DFT results

Task: estimate the r2SCAN meta-GGA result for ReW2Si6 (C2/m, No. 12).
Answer: magnetic moment 0.00 μB/atom

In the lab, Ni3Fe (Pm-3m) shows an ordered moment of 2.97 μB (for Fe, neutron diffraction). In the lab, Ni3Fe (fcc) shows a saturation magnetisation of 1.265 T (300 K).
Task: estimate the r2SCAN meta-GGA result for Ni3Fe (I4/mmm, No. 139).
Answer: max. atomic moment 3.12 μB, J_s 1.37 T, absolute value of the spin polarization at E_F 72 % and energy advantage of parallel spin alignment over the best alternative arrangement 81 meV per magnetic atom

Q: What does r2SCAN+U give for Co3Mn2O8 (Imm2)?
A: The max. atomic moment is 2.63 μB, the J_s is 0.26 T and the energy advantage of parallel spin alignment over the best alternative arrangement is -24 meV per magnetic atom.

Task: estimate the r2SCAN meta-GGA result for the (210) surface of TaZnBa2O6 (Fm-3m, No. 225).
Answer: surface energy γ 0.90 J/m2

Q: What does r2SCAN+rVV10 give for HgCu2PbTe4 (I-42m, No. 121)?
A: The formation energy per atom is -0.12 eV per atom.

Q: What does r2SCAN, against HSE06's band edges give for an Ar(i) center in NbYSr2O6 (P21/c, No. 14)?
A: The donor energy level below the bottom of the conduction band is 2.94 eV and the min(E_T − E_V, E_C − E_T) for the deepest defect level is 1.95 eV.

Q: What does r2SCAN meta-GGA give for zinc-blende GeSi (F-43m)?
A: The V/N is 21.3 A^3/atom.

Task: estimate the r2SCANh result for VNb2Li3O6 (Cmcm, No. 63).
Answer: magnetic moment 0.00 μB/atom

Task: estimate the r2SCAN+rVV10 result for MgSr2Sb2 (P42/mcm, No. 132).
Answer: mean surface energy of the equilibrium morphology 0.52 J/m2, relative area of the most exposed facet family in the Wulff construction 65 %, Wulff shape flatness 1, elongation of the Wulff polyhedron 1.41, Wulff crystal sphericity 0.87 and formation energy at a particle size of 5 nm -0.904 eV per atom

Q: What does r2SCAN meta-GGA give for Mg2NdP2 (P-3m1, No. 164)?
A: The proportion of the equilibrium crystal habit covered by {0001} faces is 9 %.

Experiment gives GeSe (orthorhombic, Pnma) a density of 5.6 g/cm³ (298 K).
Q: What does r2SCAN+D4 give for GeSe (P-3m1, No. 164)?
A: The theoretical density is 4.86 g/cm³.

Task: estimate the r2SCAN meta-GGA result for Sc3MgCu8 (P3m1) (remark: −0.63 eV on another face).
Answer: difference in adsorption energy (Cl minus OH) at the r2SCAN level -0.34 eV